crystal, space group, theory, bulk modulus [GPa], expt.
IrPt4Pd3, I4/mmm, DFT-PBEsol, 267, -
Pt6Cu5As, Immm, SevenNet-0 (machine-learned potential), 182, -
Ca2Pd6As3, P-62m, SevenNet-0 (machine-learned potential), 84, -
ordered AlAs0.375P0.125Sb0.5, R-3m, PET-MAD-S 1.6 (machine-learned potential), 75, -
Zr4TiSn3O16, Pmm2, rigid-ion Morse (force field), 240, -
TiVGe, I4/mmm, DFT-PBEsol, 163, -
Mo2Ga2C, P63/mmc, hybrid DFT (HSE06), 176, bulk modulus 139 GPa (synchrotron X-ray diffraction in a diamond anvil cell)
ZnAlGaSiAs4, I-4, SevenNet-0+D3(BJ) (machine-learned potential), 67, -
Lu3Sc3Al2N, Fmm2, PET-OMAD-S (machine-learned potential), 74, -
ordered Zr0.5Ti0.5SSe, P2/m, rVV10, 38, -
Zr10Ga6N, P-31m, DFT-PBEsol, 123, -
MgY6Ru5, Immm, DFT-PBEsol, 107, -